Simulation summary

Within r2SCAN meta-GGA, BaNi(CO3)2 (R-3c) is found to have a bulk modulus of 88 GPa. CdO (F-43m) was studied in r2SCAN+rVV10, where its bulk modulus equals 111 GPa. In experiments on CdO (Fm-3m), the bulk modulus is 147 GPa (powder, high-pressure X-ray diffraction). Within r2SCAN meta-GGA, LiMgAlF6 (P2) is found to have a bulk modulus of 99 GPa. W2RuB (Cmcm) was studied in r2SCAN meta-GGA, where its bulk modulus equals 334 GPa. orthorhombic VIr was studied in DFT (PBE), where its bulk modulus equals 274 GPa. breithauptite (nickel monoantimonide) was studied in r2SCAN meta-GGA, where its bulk modulus equals 125 GPa. Within r2SCAN meta-GGA, YbLuCd2 (Fm-3m) is found to have a bulk modulus of 56 GPa. Ta2VN3 (P-62m) was studied in r2SCAN meta-GGA, where its bulk modulus equals 343 GPa.